Hf3Ta5N8 [Amm2] | WC | V/N 10.8 Å^3/atom
Mo6Nb [R-3m, #166], biaxially strained by -1.2% in the (0001) plane | MACE-MPA-0 (machine-learned potential) | V/N 15.9 Å^3/atom
VW4B6 [Cmmm, #65] | DFT (PBEsol) | V/N 9.6 Å^3/atom
C9H11NO3 [P1], at 1 GPa | optPBE-vdW | V/N 8.7 Å^3/atom; vs experimental value: C9H11NO3 (P1) at ambient pressure: volume 9.32 Å³/atom (173 K, diffraction)
Ir4RhFe [Amm2, #38] | DFT (r2SCAN) | V/N 13.9 Å^3/atom
IrPdGe [P4/nmm], +2% biaxial strain in the (100) plane | PET-OMAD-S (machine-learned potential) | V/N 15.6 Å^3/atom
AlCsSe3 [Cc, #9] | hybrid DFT (HSE06) | V/N 34.9 Å^3/atom
GaCuNi2 [P4/mmm, #123] | mBEEF | V/N 11.2 Å^3/atom
CsLaSTe [R3m], -3.6% biaxial strain in the (0001) plane | DFT (PBEsol) | V/N 34.5 Å^3/atom
OsKBr6 [R-3m, #166], at p = 1 GPa | DFT (r2SCAN) | V/N 33.7 Å^3/atom
BiTaTe4 [C2/m] | rev-vdW-DF2 | V/N 31.6 Å^3/atom
RuZr2Si3 [P63/mmc, #194] | DFT (PBEsol) | V/N 15.1 Å^3/atom
Cr3V3Ge2 [R32, #155], biaxially strained by -0.8% in the (0001) plane | DFT (r2SCAN) | V/N 12.3 Å^3/atom
AlB3N2As2 [Pmm2, #25] | PET-MAD-S 1.6+D3(BJ) (machine-learned potential) | V/N 14.4 Å^3/atom
Ga2Ir2La [P4/nmm, #129] | HSEsol | V/N 18.4 Å^3/atom
InAg4Sc5 [P4/mmm, #123], biaxially strained by +1.5% in the (001) plane | DFT (PBEsol) | V/N 20.0 Å^3/atom